First-principles data

With PET-OMAD-S+D3(BJ) (machine-learned potential), we obtain for Mo4S3Se4Te (Pm, No. 6) (ε_[010] = +1%, uniaxial) an average volume per atom of 18.3 Å³/atom.
With PBE, we obtain for TiCo2Hg (Fm-3m, No. 225) an average volume per atom of 13.9 Å³/atom.
With WC, we obtain for ordered Hg0.5Zn0.5S (P63mc, No. 186) (ε_[11-20] = +0.8%, uniaxial) an average volume per atom of 22.6 Å³/atom.
Measurements on SrSnO3 (Pnma) find a volume of 13.13 Å³/atom (diffraction). With PBEsol, we obtain for cubic strontium stannate an average volume per atom of 13.4 Å³/atom.
Calculations on Cr6Cu2CN (Fm-3m) (+1.2% biaxial strain in the (111) plane) with r2SCAN yield an average volume per atom of 10.9 Å³/atom.
With r2SCAN, we obtain for IrWO5 (Amm2, No. 38) an average volume per atom of 13.0 Å³/atom.
With PET-MAD-S 1.6 (machine-learned potential), we obtain for GaSn4 (Ccce, No. 68) (remark: doubtful: it relaxed to a cell whose proportions differ from the given one's by over 8%) an average volume per atom of 26.6 Å³/atom.
Experimentally, unstrained Sb (R-3m) has a volume of 30.20 Å³/atom (diffraction). Calculations on rhombohedral antimony (ε_[0001] = +1.2%, uniaxial) with SCAN yield an average volume per atom of 30.3 Å³/atom.